DFT results

Crystal & Space group & System & Theory & Remark & Result & observed \\
\hline
GaIn$_2$Sb$_3$ & P3m1 & Pb dopant on an In site (site 1 of 2), site fraction 1/8 & PBEsol & - & unit cell dimension a 4.537 Å; c 11.17 Å; doped-site bond distance d$_{avg}$, averaged over the 4 nearest neighbours 2.932 Å; change in average atomic volume 1.724 % & - \\
Mg3ZnSi4N8 & P1 & - & PBE & - & ΔE$_f$ -1.08 eV atom⁻¹ & - \\
Cd$_3$MgO$_6$Zn$_2$ & P3m1 & neutral Zn-on-Cd antisite defect (site 3 of 3), 48-atom supercell & r²SCAN & - & calculated width of the largest electronic gap close to E$_F$ 0.504 eV; calculated E$_{LUMO}$ − E$_{HOMO}$ 0.504 eV & - \\
BiSbSe$_2$Te & C2/m & - & PBE0@PBE & - & calculated direct band gap 1.073 eV & BiSbSe2Te (tetradymite solid solution, R-3m): band gap = 0.3 eV (77 K, scanning tunneling spectroscopy) \\
CsRbGeF6 & F-43m & (110) surface, 12.7 Å film & HSE06@PBE & - & calculated direct band gap 8.096 eV & - \\
Cd$_3$SeTe$_2$(010) & Imm2 & t$_{film}$ = 20.2 Å & bond-order (force field) & - & γ$_{surf}$ 0.59 J/m² & - \\
C$_4$Si$_3$W & P3m1 & - & PBE & - & calculated band gap E$_g$ 0.00 eV & - \\
Co$_2$MnTi(110) & Fm$\bar{3}$m & t$_{film}$ = 8.0 Å & revPBE & doubtful & electronic density of states near the Fermi level (within about 0.2 eV) 0.675 states/eV per atom; near-E$_F$ spin polarization 0.78 %; max. atomic spin moment m$_s$ 3.431 Bohr magnetons & - \\
β-tin nitride(0001) & - & t$_{film}$ = 8.6 Å & PBE & doubtful: it includes the strain energy of another functional's geometry & γ$_{surf}$ 1.55 J/m² & - \\
Li2HgI4 & P-42m & - & PBE & - & calculated density 4.457 g cm⁻³; ⟨d$_{NN}$⟩ 2.801 Å; unit cell dimension a 6.535 Å; c 6.299 Å; average distance between Li and its 4 nearest neighbours 2.790 Å & - \\
CaO$_2$Zn(11$\bar{2}$0) & R$\bar{3}$m & t$_{film}$ = 8.0 Å & rigid-ion Morse (force field) & - & γ$_{surf}$ 1.31 J/m² & - \\
Ru3Rh & Pmmn & (010) surface, 4.3 Å film & PBE & - & γ$_{surf}$ 2.45 J/m² & - \\
CoNiSi$_4$(11$\bar{2}$0) & R$\bar{3}$m & t$_{film}$ = 7.5 Å & PBE & - & electronic density of states near the Fermi level (within about 0.2 eV) 0.431 states/eV per atom & - \\
AlGa$_4$Sb$_5$(100) & Imm2 & t$_{film}$ = 8.8 Å & PBE & - & γ$_{surf}$ 0.48 J/m² & - \\
VGe3 & Pm-3n & Hf substituting for V, 25% Hf & PBEsol & - & electronic density of states near the Fermi level (within about 0.4 eV) 0.688 states/eV per atom; near-E$_F$ spin polarization -0.56 %; net magnetic moment of the simulation cell (spin only) 5.519 Bohr magnetons; max. atomic spin moment m$_s$ 1.555 Bohr magnetons & - \\
Al$_3$AsGaSb$_3$(11$\bar{2}$0) & R3m & t$_{film}$ = 8.6 Å & LDA & - & CBM depth below vacuum 4.12 eV & - \\
chalcopyrite magnesium silicon phosphide & I$\bar{4}$2d & - & PBE+D3 & - & atomic volume 21.0 Å³ per atom & volume = 20.65 Å³/atom (diffraction) \\
MgSiN2 & P3m1 & (11-20) surface, 4.7 Å film & LDA & - & VBM depth below vacuum 5.51 eV & - \\
Al$_3$As$_4$Ga$_2$Sb & R3m & - & PBEsol & - & C$_{44}$ 32.38 GPa & - \\
NbS$_8$Sn$_2$W & Cm & 2D sheet, 1-layer-thick film & LDA & - & E$_{vac}$ − E$_F$ 6.16 eV & - \\
β-silicon nitride & - & C dopant on a N site (site 1 of 2), 6.25% C-doped & PBE0@PBE & - & calculated width of the largest electronic gap close to E$_F$ 2.464 eV; calculated E$_{LUMO}$ − E$_{HOMO}$ 2.381 eV; net magnetic moment of the simulation cell (spin only) 1 Bohr magnetons; max. atomic spin moment m$_s$ 0.227 Bohr magnetons & undoped Si3N4 (amorphous): band gap = 5.0 eV (approximate value) \\
TaNbAsP & Imm2 & (010) surface, 3.4 Å film & optB88-vdW & - & VBM depth below vacuum 5.14 eV & - \\
Al$_3$CoNi$_2$(110) & P4/mmm & t$_{film}$ = 8.0 Å & PBEsol & - & γ$_{surf}$ 2.01 J/m² & - \\
SnGeSi2O8 & Cmm2 & H substituting for O (next to 1 Ge, 1 Si and 1 Sn), 6.25% H & PBE & - & calculated width of the largest electronic gap close to E$_F$ 1.962 eV; calculated E$_{LUMO}$ − E$_{HOMO}$ 0.000 eV & - \\
C$_2$SiZr(11$\bar{2}$0) & P6$_3$mc & t$_{film}$ = 4.9 Å & PET-OMAD-S (machine-learned potential) & doubtful: the cells may differ in a second way, such as a distortion that only some of them made, so their differences needn't come from the stated change & γ$_{surf}$ 1.50 J/m² & - \\
HfPtS$_4$ & P2/m & 2D sheet, 2-layer & optB88-vdW & doubtful: the cells may differ in a second way, such as a distortion that only some of them made, so their differences needn't come from the stated change & VBM depth below vacuum 6.43 eV & - \\
rock-salt LuS & Fm-3m & - & PET-OMAD-S (machine-learned potential) & - & ΔE$_f$ -1.79 eV atom⁻¹ & formation enthalpy = -416.6 kJ/mol (powder, 298 K, Knudsen effusion mass spectrometry with Gibbs-Duhem integration) \\
B-tantalum pentoxide(001) & C2/c & t$_{film}$ = 13.4 Å & optB86b-vdW & - & CBM depth below vacuum 5.71 eV & Ta2O5 (phase not stated): electron affinity = 3.3 eV \\
Sc & - & (111) film, about 8 Å thick, with Zr for the outermost Sc & PBEsol & - & electronic density of states near the Fermi level (within about 0.2 eV) 2.284 states/eV per atom & - \\
AgIn(100) & C2/m & t$_{film}$ = 11.9 Å & r²SCAN & doubtful: the cells may differ in a second way, such as a distortion that only some of them made, so their differences needn't come from the stated change & γ$_{surf}$ 0.60 J/m² & - \\
MgO$_4$Zn$_3$ & Cm & - & SevenNet-0 (machine-learned potential) & - & ΔE$_f$ -1.77 eV atom⁻¹ & - \\
Cu$_3$Ni(111) & Pm$\bar{3}$m & t$_{film}$ = 6.1 Å & WC & doubtful & electronic density of states near the Fermi level (within about 0.2 eV) 0.479 states/eV per atom & - \\